r²SCAN gives Sn_In in rhombohedral InF3 (R-3c) (25% Sn doping) (remark: doubtful) a unit cell dimension a of 5.402 Å, a unit-cell edge length c of 14.67 Å and a change in cell volume per atom of 4.487 %.
GGA-PBEsol gives orthorhombic AlGa3P4 (Pmm2) a unit cell dimension a of 3.852 Å, a length of lattice vector b of 7.707 Å and a unit-cell edge length c of 5.440 Å.
GGA-PBE predicts that Zr_Ti (site 3 of 3) in orthorhombic CuTi (Amm2) (8.33% Zr doping) has a unit cell dimension a of 4.481 Å, a length of lattice vector b of 2.773 Å, a unit-cell edge length c of 14.37 Å, a mean distance between the dopant and its 12 nearest neighbours of 2.843 Å and a change in cell volume per atom of 1.800 %.
GGA-PBEsol gives a film with its surfaces parallel to the (11-20) planes of Al3Ag (around 10 Å in thickness) a unit cell dimension a of 4.951 Å, a length of lattice vector b of 9.224 Å, an average distance from each atom to its closest neighbor of 2.728 Å and a vertical distance between the top and bottom atoms of 8.498 Å.
GGA-PBE gives beta-FeB a unit cell dimension a of 5.443 Å, a length of lattice vector b of 2.948 Å, a unit-cell edge length c of 4.005 Å, a ρ_calc of 6.891 g cm⁻³, an average distance from each atom to its closest neighbor of 1.968 Å and a shortest interatomic distance d_min of 1.792 Å. When it is measured, a = 5.501, b = 2.948, c = 4.06 Å (powder X-ray diffraction, on the paper's own axes) and the density is 6.706 g/cm³ (X-ray).
GGA-PBEsol gives tetragonal CaSrF4 (P4/mmm) a unit cell dimension a of 3.946 Å, a unit-cell edge length c of 5.617 Å, a ρ_calc of 3.866 g cm⁻³, an average distance from each atom to its closest neighbor of 2.397 Å and a mean bond length at the Ca site for 8-fold coordination of 2.384 Å.
r²SCAN predicts that Bi_Si in chalcopyrite ZnSiAs2 (substituted fraction x = 1/8) has a unit cell dimension a of 5.652 Å, a unit-cell edge length c of 11.11 Å, a mean distance between the dopant and its 4 nearest neighbours of 2.738 Å and a change in cell volume per atom of 3.366 %.
DFT-LDA predicts that Zn_Hg in rhombohedral HgPbSTe (R3m) (substituted fraction x = 1/8) has a unit cell dimension a of 4.737 Å, a unit-cell edge length c of 18.18 Å, a mean distance between the dopant and its 4 nearest neighbours of 2.621 Å and a change in cell volume per atom of -1.371 %.
GGA-PBEsol predicts that Bi_Sn (next to 6 Se) in monoclinic Sn3Pb4S2Se5 (C2) (substituted fraction x = 1/6) has a unit cell dimension a of 7.356 Å, a length of lattice vector b of 29.44 Å, a unit-cell edge length c of 4.264 Å, a mean distance between the dopant and its 6 nearest neighbours of 2.972 Å and a change in cell volume per atom of 0.613 %.
GGA-PBE predicts that Ti_Hf in monoclinic Hf2Li6O7 (C2/c) (substituted fraction x = 1/4) has a unit cell dimension a of 10.33 Å, a length of lattice vector b of 5.931 Å, a unit-cell edge length c of 10.07 Å, a mean distance between the dopant and its 6 nearest neighbours of 2.014 Å and a change in cell volume per atom of -2.864 %.
GGA-PBEsol predicts that Hg_In (site 2 of 3) in trigonal AlIn3Sc2N6 (P3m1) (11.1% Hg doping) has a unit cell dimension a of 3.191 Å, a unit-cell edge length c of 15.57 Å, a mean distance between the dopant and its 6 nearest neighbours of 2.413 Å and a change in cell volume per atom of 0.783 %.
GGA-PBEsol predicts that Cu_Ni (site 2 of 2) in tetragonal Al6Ni2IrRu3 (P4mm) (substituted fraction x = 1/4) has a unit cell dimension a of 4.168 Å, a unit-cell edge length c of 8.907 Å, a mean distance between the dopant and its 8 nearest neighbours of 2.593 Å and a change in cell volume per atom of 0.706 %.
GGA-PBE predicts that a (100) film of Au5Ag (about 14 Å thick ({111} on the underlying cubic axes)) has a unit cell dimension a of 2.963 Å, a length of lattice vector b of 5.054 Å, an average distance from each atom to its closest neighbor of 2.910 Å and a vertical distance between the top and bottom atoms of 11.97 Å.
GGA-PBEsol predicts that GeSiN2O (P21) has a unit cell dimension a of 5.372 Å, a length of lattice vector b of 4.988 Å, a unit-cell edge length c of 5.388 Å, a ρ_calc of 3.725 g cm⁻³, an average distance from each atom to its closest neighbor of 1.699 Å and a lattice angle β of the conventional cell of 116.7 degrees.
GGA-PBE predicts that Ge_Pb in rock-salt PbTe (Fm-3m) (substituted fraction x = 1/16) has a unit cell dimension a of 6.541 Å, a mean distance between the dopant and its 6 nearest neighbours of 3.167 Å and a change in cell volume per atom of -0.592 %.
DFT-LDA predicts that N_O (2-fold site) in orthorhombic Li2Si2O5 (Ccc2) (substituted fraction x = 1/20) has a unit cell dimension a of 5.786 Å, a length of lattice vector b of 14.52 Å, a unit-cell edge length c of 4.741 Å, a mean distance between the dopant and its 2 nearest neighbours of 1.678 Å and a change in cell volume per atom of 0.603 %.